Formula	Symmetry	lab value	Functional	Remark	Result
CuCsO₂	Cmcm	-	r2SCAN	-	high-frequency edge of the phonon DOS 710 cm^-1; ωLO,max at Γ 710 cm^-1; average phonon frequency ⟨ω⟩ 294 cm^-1; ΘD from the first moment of the phonon DOS 565 K; maximum phonon gap 100 cm^-1; vibrational zero-point energy 54.8 meV/atom
Am₆NpO₁₂	R-3	-	r2SCAN	may be too low, without LO-TO splitting	high-frequency edge of the phonon DOS 534 cm^-1
BiCO3	R-3m	-	r²SCAN+rVV10	-	high-frequency edge of the phonon DOS 1533 cm^-1; ωLO,max at Γ 1528 cm^-1; average phonon frequency ⟨ω⟩ 509 cm^-1; ΘD from the first moment of the phonon DOS 976 K; maximum phonon gap 413 cm^-1; vibrational zero-point energy 94.6 meV/atom
MnB4	Pnnm	MnB4 (monoclinic, P21/c): Debye temperature = 1095 K (calorimetric, thermal-relaxation calorimetry)	r2SCAN	-	high-frequency edge of the phonon DOS 973 cm^-1; average phonon frequency ⟨ω⟩ 579 cm^-1; ΘD from the first moment of the phonon DOS 1111 K; maximum phonon gap 122 cm^-1; vibrational zero-point energy 107.7 meV/atom; cV(298 K) 0.702 J g⁻¹ K⁻¹
Mg₂OSe	Pmmn	-	r2SCAN	-	high-frequency edge of the phonon DOS 617 cm^-1; ωLO,max at Γ 617 cm^-1; average phonon frequency ⟨ω⟩ 278 cm^-1; ΘD from the first moment of the phonon DOS 534 K; maximum phonon gap 0 cm^-1; vibrational zero-point energy 51.8 meV/atom
Nb₄BaO₆	P4/mmm	-	r2SCAN	may be too low, without LO-TO splitting	high-frequency edge of the phonon DOS 633 cm^-1
Hg3(AsO4)Br	P213	-	r2SCAN	-	high-frequency edge of the phonon DOS 806 cm^-1; ωLO,max at Γ 805 cm^-1; average phonon frequency ⟨ω⟩ 258 cm^-1; ΘD from the first moment of the phonon DOS 495 K; maximum phonon gap 242 cm^-1; vibrational zero-point energy 48.0 meV/atom
In₃Y₉N₂	P-3m1	-	r2SCAN	-	high-frequency edge of the phonon DOS 396 cm^-1; average phonon frequency ⟨ω⟩ 155 cm^-1; ΘD from the first moment of the phonon DOS 298 K; maximum phonon gap 113 cm^-1; vibrational zero-point energy 28.9 meV/atom; cV(298 K) 0.280 J g⁻¹ K⁻¹
MgNa₂GeO₄	Pc	-	r2SCAN	-	high-frequency edge of the phonon DOS 817 cm^-1; ωLO,max at Γ 817 cm^-1; average phonon frequency ⟨ω⟩ 358 cm^-1; ΘD from the first moment of the phonon DOS 687 K; maximum phonon gap 154 cm^-1; vibrational zero-point energy 66.6 meV/atom
GaBiO₃	Pcca	-	r2SCAN	-	high-frequency edge of the phonon DOS 738 cm^-1; average phonon frequency ⟨ω⟩ 317 cm^-1; ΘD from the first moment of the phonon DOS 609 K; maximum phonon gap 45 cm^-1; vibrational zero-point energy 59.0 meV/atom; cV(298 K) 0.304 J g⁻¹ K⁻¹
iron(III) oxyfluoride (FeOF)	Pnma	-	r²SCAN+U	-	high-frequency edge of the phonon DOS 765 cm^-1; average phonon frequency ⟨ω⟩ 338 cm^-1; ΘD from the first moment of the phonon DOS 649 K; maximum phonon gap 0 cm^-1; vibrational zero-point energy 62.9 meV/atom; cV(298 K) 0.650 J g⁻¹ K⁻¹
Ti10Ga6N	P-31m	-	r2SCAN	-	high-frequency edge of the phonon DOS 480 cm^-1; average phonon frequency ⟨ω⟩ 216 cm^-1; ΘD from the first moment of the phonon DOS 415 K; maximum phonon gap 109 cm^-1; vibrational zero-point energy 40.2 meV/atom; cV(298 K) 0.421 J g⁻¹ K⁻¹
ordered CdSnSb₀.₅As₁.₅	C2	-	r²SCAN+rVV10	may be too low, without LO-TO splitting	high-frequency edge of the phonon DOS 227 cm^-1
AlYb₂Si₂	P4/mbm	-	r2SCAN	-	high-frequency edge of the phonon DOS 407 cm^-1; average phonon frequency ⟨ω⟩ 189 cm^-1; ΘD from the first moment of the phonon DOS 363 K; maximum phonon gap 97 cm^-1; vibrational zero-point energy 35.2 meV/atom; cV(298 K) 0.268 J g⁻¹ K⁻¹
Cr₄MnMgSe₈	F-43m	-	r2SCAN	-	high-frequency edge of the phonon DOS 307 cm^-1; ωLO,max at Γ 304 cm^-1; average phonon frequency ⟨ω⟩ 182 cm^-1; ΘD from the first moment of the phonon DOS 350 K; maximum phonon gap 11 cm^-1; vibrational zero-point energy 33.9 meV/atom
Pb2Ti4O9F2	C2/m	-	r2SCAN	-	high-frequency edge of the phonon DOS 941 cm^-1; ωLO,max at Γ 941 cm^-1; average phonon frequency ⟨ω⟩ 329 cm^-1; ΘD from the first moment of the phonon DOS 631 K; maximum phonon gap 0 cm^-1; vibrational zero-point energy 61.2 meV/atom
half-Heusler niobium iron antimonide	-	Debye temperature = 375 K (polycrystal, calorimetric, C/T vs T² fit below 11 K)	r2SCAN	-	high-frequency edge of the phonon DOS 358 cm^-1; ωLO,max at Γ 358 cm^-1; average phonon frequency ⟨ω⟩ 205 cm^-1; ΘD from the first moment of the phonon DOS 393 K; maximum phonon gap 21 cm^-1; vibrational zero-point energy 38.1 meV/atom
MgO	P63mc	MgO (Fm-3m): Debye temperature = 945 K (300 K, from elastic constants); MgO (cubic, Fm-3m): zone-centre LO phonon = 725 cm⁻¹	r2SCAN	-	high-frequency edge of the phonon DOS 720 cm^-1; ωLO,max at Γ 720 cm^-1; average phonon frequency ⟨ω⟩ 407 cm^-1; ΘD from the first moment of the phonon DOS 781 K; maximum phonon gap 0 cm^-1; vibrational zero-point energy 75.7 meV/atom
NiAs-type PtSb	P6₃/mmc	-	r2SCAN	-	high-frequency edge of the phonon DOS 194 cm^-1; average phonon frequency ⟨ω⟩ 106 cm^-1; ΘD from the first moment of the phonon DOS 203 K; maximum phonon gap 0 cm^-1; vibrational zero-point energy 19.6 meV/atom; cV(298 K) 0.154 J g⁻¹ K⁻¹
A15 trichromium silicide	-	Cr3Si (Pm-3n): Debye temperature = 439 K (film, Bloch-Grüneisen fit with parallel resistor, resistivity fit)	r2SCAN	-	high-frequency edge of the phonon DOS 417 cm^-1; average phonon frequency ⟨ω⟩ 287 cm^-1; ΘD from the first moment of the phonon DOS 550 K; maximum phonon gap 34 cm^-1; vibrational zero-point energy 53.4 meV/atom; cV(298 K) 0.460 J g⁻¹ K⁻¹
AgMgPt2O6	Cmmm	-	r2SCAN	-	high-frequency edge of the phonon DOS 721 cm^-1; ωLO,max at Γ 699 cm^-1; average phonon frequency ⟨ω⟩ 377 cm^-1; ΘD from the first moment of the phonon DOS 723 K; maximum phonon gap 0 cm^-1; vibrational zero-point energy 70.1 meV/atom
KCdZn₂B₂O₆F	P-31c	-	r2SCAN	-	high-frequency edge of the phonon DOS 1356 cm^-1; ωLO,max at Γ 1356 cm^-1; average phonon frequency ⟨ω⟩ 431 cm^-1; ΘD from the first moment of the phonon DOS 826 K; maximum phonon gap 286 cm^-1; vibrational zero-point energy 80.1 meV/atom
Mn₃O₂F₄	P4₂/mnm	-	r²SCAN+U	-	high-frequency edge of the phonon DOS 691 cm^-1; ωLO,max at Γ 689 cm^-1; average phonon frequency ⟨ω⟩ 309 cm^-1; ΘD from the first moment of the phonon DOS 593 K; maximum phonon gap 31 cm^-1; vibrational zero-point energy 57.5 meV/atom
IrLaO₃	Pnma	-	r2SCAN	-	high-frequency edge of the phonon DOS 627 cm^-1; average phonon frequency ⟨ω⟩ 309 cm^-1; ΘD from the first moment of the phonon DOS 594 K; maximum phonon gap 24 cm^-1; vibrational zero-point energy 57.5 meV/atom; cV(298 K) 0.266 J g⁻¹ K⁻¹